DFT results

With B3LYP, we obtain for monoclinic Al₂CaO₄ (space group P2₁/m) a theoretical band gap of 7.2 eV.
Calculations on CsHoO2 (space group P63/mmc) with HSE (remark: 4f levels left out) yield a theoretical band gap of 4.2 eV.
With an optimally tuned hybrid with spin-orbit coupling, we obtain for LaSe2 (space group P21/c) a theoretical band gap of 0.9 eV. When LaSe2 (P21/c) is measured, the band gap is 1.06 eV (film, optical transmission).
With HSE, we obtain for orthorhombic CuHoPbSe₃ (space group Pnma) (remark: 4f levels left out) a theoretical band gap of 2.0 eV.
With HSE, we obtain for triclinic PdNaF₃ (space group P1̄) a theoretical band gap of 2.6 eV.
Calculations on La4IrSe3 (space group R-3m) with r²SCAN+rVV10 yield a theoretical band gap of 0.0 eV.
With HSE, we obtain for monoclinic Zn₂CdTe₃ (space group Cc) a theoretical band gap of 2.0 eV.
Calculations on rhombohedral AgSCN (space group R3m) with HSE yield a theoretical band gap of 3.4 eV. Experiment gives AgSCN (C2/c) a band gap of 3.4 eV (powder, nanostructure, diffuse reflectance).
With r²SCAN+rVV10, we obtain for tetragonal Hg₄Ca (space group I4/m) a theoretical band gap of 0.0 eV.
With HSE, we obtain for Ca14CdZnO16 (space group P4/mmm) a theoretical band gap of 4.5 eV.
With G0W0 with spin-orbit coupling, we obtain for Ti3GeO8 (space group P2/m) a theoretical band gap of 3.4 eV.
Calculations on orthorhombic TiGeO₄ (space group Cmmm) with r²SCAN+rVV10 yield a theoretical band gap of 1.7 eV.